Calculated properties

| Formula | Space group | System | expt. | Method | Remark | Result |
|---|---|---|---|---|---|---|
| vanadium disulfide | - | isolated sheet | - | PBE | without LO-TO splitting | maximum zone-center phonon frequency (no LO-TO splitting) 424 cm-1 |
| trigonal ordered In0.25Ga0.75Se0.5S0.5 | No. 156 | - | - | LDA | - | V/N 23 Å³ per atom |
| orthorhombic Au1 In3 Ni2 | No. 66 | external pressure of 7.5 GPa | - | r2SCAN | - | DOS within ~0.4 eV of E_F 0.398 states/eV per atom |
| tetragonal Ag1 In1 O4 Sr2 | No. 123 | - | - | SevenNet-0 (machine-learned potential) | - | lowest zone-center optical phonon frequency (negative if imaginary) -73.21 cm-1 |
| GeSiN2O | Cm | -2% uniaxial strain along [100] | - | PBE+D3 | doubtful | m_h* (harmonic average over directions) 3.152 m₀ |
| monoclinic Co1 Ir1 Si2 | No. 4 | - | - | SevenNet-0 (machine-learned potential) | - | ΔH_f -0.6 eV atom⁻¹ |
| tetragonal F11 Li1 Mn2 Sr1 | No. 140 | - | - | PBE+U | - | V/N 14 Å³ per atom |
| simple cubic Bi | Pm-3m | - | Bi (R-3m): volume 35.38 Å³/atom (diffraction) | PBE | - | V/N 35 Å³ per atom |
| GeSb2Se4 | - | sheet | - | revPBE | doubtful | E_vac − E_VBM 4.8 eV |
| monoclinic potassium chromite | No. 12 | (100) in-plane biaxial strain of +2% | - | PBEsol | - | net magnetization 0.0 μ_B/atom |
| tetragonal O2 Pd1 Sr1 | No. 123 | keeping the BaPdO2 lattice | - | PBE | - | bulk elastic modulus 63 GPa |
| cubic Ag2 Li1 | No. 227 | (001) in-plane biaxial strain of -2% | - | PBE | - | V/N 19 Å³ per atom |
| monoclinic Sn1 Ta1 Te4 | No. 10 | - | - | r2SCAN | - | DOS within ~0.2 eV of E_F 0.367 states/eV per atom |
| cubic barium fluoride | No. 225 | - | band gap 10.5 eV | PW91 | - | computed band gap E_g 6.7 eV |
| monoclinic ordered LiTa0.5Nb0.5O3 | No. 5 | +1% [001] uniaxial strain | - | PBE | - | conduction-band effective mass 2.10 m₀ |
| monoclinic Ba2 Bi2 O5 | No. 14 | (001) biaxial strain, ε_∥ = +2.4%, ε_⊥ = 0 | - | PBE | - | conduction-band effective mass 0.66 m₀ |